DFT results

Formula; Space group; System; measured; Theory; Theoretical band gap [eV]
hexagonal TiZrWN3; P-6; on the lattice of TiNbWN3; -; HSE06; 0.00
monoclinic Na5CuO4; C2/m; -; -; r2SCAN; 1.18
rhombohedral BaIr2Ru; R3m; -; -; WC; 0.00
Sr2SiF8; C2/m; -; -; r2SCANh; 8.66
wurtzite-stannite MgCu2SiS4; -; -; band gap 3.2 eV (powder, UV/Vis/NIR diffuse reflectance); SCAN+rVV10; 2.25
trigonal LaPtSbO6; P312; -; -; HSE12; 4.68
zinc-blende BN; -; +1.2% uniaxial strain along [111]; unstrained BN (cubic, F-43m): band gap 6.0 eV; DD-RSH-CAM; 6.64
orthorhombic PbCd4Se5; Imm2; +3.6% shear strain between [100] and [010]; -; DD-RSH-CAM+SOC; 2.13
monoclinic ZnTa2O6; C2/m; -; ZnTa2O6 (Pbcn): band gap 4.36 eV; AM05; 3.86
triclinic K2InBiIBr5; P1; -; -; HSE06; 1.84
tetragonal CdAs2; I4122; -2.4% uniaxial strain along [110], other dimensions held; unstrained CdAs2 (tetragonal, I4122): band gap 1.0 eV; HSE06; 0.90
NaVOCl4; C2; on the lattice of NaTaOCl4; -; r2SCAN+D3(BJ); 1.38
trigonal LaZrPd2Sb2; P-3m1; -; -; HSE06; 0.00
trigonal InGaBP3; P3m1; -; -; HSE06; 0.92
tetragonal Rb2SF4Cl2; I4/m; -; -; HSE06; 3.09
orthorhombic Al4PAs3; Amm2; -; -; PBEsol; 1.19